{"compound": "PtPd2Au", "space_group": "P4/mmm", "method": "HSE06", "bulk modulus [GPa]": 190}
{"compound": "CsRbK2Zn2O4", "space_group": "Amm2", "method": "SevenNet-l3i5 (machine-learned potential)", "bulk modulus [GPa]": 23}
{"compound": "PbCd2SSe2", "space_group": "P3m1", "method": "r2SCAN-L", "volume [Å³/atom]": 24}
{"compound": "Ta2V4N3", "space_group": "C2/m", "method": "vdW-DF3-opt1", "volume [Å³/atom]": 11}
{"compound": "TiRhNi2", "space_group": "I4/mmm", "system": "at 4.5 GPa", "method": "r2SCAN", "magnetic moment [μB/atom]": 0.3}
{"compound": "Hf2NbN2", "space_group": "R3m", "method": "r2SCAN", "resistivity from phonons at 300 K (in the basal plane) [μΩ cm]": 59.67, "resistivity from phonons at 300 K (along c) [μΩ cm]": 62.55, "electron-phonon coupling constant λ": 0.457, "electrons' mean free path at 300 K [nm]": 4.633}
{"compound": "RaMg2TeS2", "space_group": "Immm", "method": "r2SCAN", "electron effective mass [m_e]": 0.37}
{"compound": "La3YSb2Se2", "space_group": "Pm", "method": "r2SCAN", "mean distance from La to its 6 nearest neighbours [Å]": 3.152, "mean distance from Y to its 6 nearest neighbours [Å]": 3.061}
{"compound": "anti-CdI2-type Ti2O", "space_group": "P-3m1", "system": "+1% uniaxial strain along [1-100]", "method": "r2SCAN", "remark": "without LO-TO splitting", "highest zone-center phonon [cm-1]": 495}
{"compound": "V4Au2CN", "space_group": "P-3m1", "method": "N12", "volume [Å³/atom]": 12}
{"compound": "Hf2WSe4Te2", "space_group": "P3m1", "method": "r2SCAN+rVV10", "elastic constant C44 [GPa]": 14.13, "Poisson's ratio (Hill average)": 0.206}
{"compound": "Ag2CdGeSe2Te2", "space_group": "C2", "system": "uniaxial strain ∥ [010]: -1%", "method": "BLYP", "energy relative to the unstrained cell [meV/atom]": 0.241, "uniaxial stress, positive in tension [GPa]": -0.235}
{"compound": "Ca2LaNbO6", "space_group": "I4/m", "method": "PBEsol", "remark": "doubtful", "hole mass (harmonic mean over directions) [m_e]": 1.530}
{"compound": "GaCl", "space_group": "Cmcm", "method": "r2SCAN+D3(BJ)", "remark": "doubtful: it relaxed to a cell whose proportions differ from the given one's by over 8%; without LO-TO splitting", "highest zone-center phonon [cm-1]": 334}
{"compound": "Li2MoOF5", "space_group": "Cm", "method": "PBEsol", "volume [Å³/atom]": 11}
{"compound": "Al4CO4", "space_group": "Cmc2_1", "system": "uniaxial strain ∥ [010]: -1%", "method": "PBEsol", "volume [Å³/atom]": 12, "experiment": "unstrained Al4CO4 (Cmc21): volume = 12.46 Å³/atom (diffraction)"}
{"compound": "NaLuTe2", "space_group": "P-3m1", "method": "r2SCAN", "density [g/cm³]": 6.095, "mean distance to the nearest neighbour [Å]": 3.093, "lattice constant a [Å]": 4.323, "lattice constant c [Å]": 7.629, "mean distance from the Lu site to its 6 nearest neighbours [Å]": 3.042}
{"compound": "Mn3Pd", "space_group": "Pm-3m", "method": "PET-OMat-S (machine-learned potential)", "volume [Å³/atom]": 13}
{"compound": "GaAl3PAs3", "space_group": "Cm", "system": "cell parameters taken from GaAl3PSb3", "method": "r2SCAN", "calculated smallest direct gap [eV]": 0.848}
{"compound": "cubic CdS", "space_group": "F-43m", "system": "+3% [110]/[001] shear strain", "method": "PBEsol", "calculated band gap [eV]": 0.9, "experiment": "unstrained CdS (β, zincblende, F-43m): band gap = 2.5 eV"}
{"compound": "NiBiIn4", "space_group": "P4/mmm", "method": "r2SCAN+rVV10", "volume [Å³/atom]": 25}
{"compound": "Mo3Co", "space_group": "Cmmm", "method": "PBEsol", "formation energy [eV/atom]": 0.1}
{"compound": "Nb4VRu", "space_group": "P4/mmm", "method": "HSE12s", "calculated band gap [eV]": 0.0}
{"compound": "MgPt2Si", "space_group": "I4/mmm", "system": "cell parameters taken from MgPt2Ga", "method": "HSE06", "density of states within about 0.2 eV of the Fermi level [states/eV per atom]": 0.591, "mean Fermi velocity [10⁵ m/s]": 4.757}
{"compound": "K2Tl3InCl6", "space_group": "C2", "method": "PBEsol", "bulk modulus [GPa]": 22}
{"compound": "MoCu2", "space_group": "Fd-3m", "method": "LDA", "density of states within about 0.2 eV of the Fermi level [states/eV per atom]": 0.800}
{"compound": "Y2Au2Sn", "space_group": "Immm", "method": "PBEsol", "density of states within about 0.2 eV of the Fermi level [states/eV per atom]": 0.691, "Drude plasma energy (mean over directions) [eV]": 4.264, "resistivity times mean free path, ρλ (mean over directions) [10⁻¹⁶ Ω m²]": 15.59}
{"compound": "Fr3CsPt2H4", "space_group": "Amm2", "method": "r2SCAN-L", "calculated band gap [eV]": 1.5}
{"compound": "ScGeO", "space_group": "P4/nmm", "method": "r2SCAN", "Drude plasma energy (mean over directions) [eV]": 5.611, "Drude plasma energy (in the basal plane) [eV]": 6.662, "Drude plasma energy (along c) [eV]": 2.383, "resistivity times mean free path, ρλ (mean over directions) [10⁻¹⁶ Ω m²]": 11.17, "resistivity times mean free path, ρλ (in the basal plane) [10⁻¹⁶ Ω m²]": 8.126, "resistivity times mean free path, ρλ (along c) [10⁻¹⁶ Ω m²]": 44.49}
{"compound": "Ca2MgNi2", "space_group": "Immm", "method": "HSE06", "calculated band gap [eV]": 0.0}
{"compound": "KHfF5", "space_group": "Immm", "method": "r2SCAN", "remark": "without LO-TO splitting", "highest zone-center phonon [cm-1]": 611}
{"compound": "Zn5AuCu2", "space_group": "I4/mmm", "system": "cell parameters taken from Pd5AuCu2", "method": "r2SCAN+SOC", "density of states within about 0.2 eV of the Fermi level [states/eV per atom]": 0.240}